Computed values

MnBi₂Te₄ (R-3m, rhombohedral), freestanding sheet, 2-layer | vdW-DF-C09 | total magnetic moment per atom 0.71 μ_B/atom
L12 TaCo₃(111) surface, 10.4-Å-thick slab | GGA-PBEsol | workfunction 5.02 eV
Sb₃GaSe₄Te₂, freestanding sheet | PBE+D3(BJ) (remark: doubtful) | E_vac − E_CBM 4.61 eV
germanium monosulfide (R3m, rhombohedral) | GW (G0W0@PBE) | calculated E_gap 0.68 eV; vs measured: GeS (Pnma): band gap 1.6 eV
TaMoCN (P-6m2, hexagonal), Cl_N center, 1 of 8 replaced | GGA-PBEsol | DOS near EF (about ±0.4 eV) 0.442 states/eV per atom
β′-CuZn(110) surface, 12.4-Å-thick slab | GGA-PBEsol | specific surface energy 1.41 J m-2
WSSe (R3m), neutral S-on-Se antisite, 36-atom cell | PBE0@PBE | calculated maximum bandgap in the neighbourhood of the Fermi energy 1.925 eV | calculated HOMO-LUMO gap 1.925 eV; vs measured: WSSe (R3m): optical gap 1.77 eV (film, 1 layer, 295 K, micro-photoluminescence peak)
SnSi₅ (P3m1, trigonal) | revPBE (remark: doubtful: it includes the strain energy of another functional's geometry) | heat of formation 0.13 eV per atom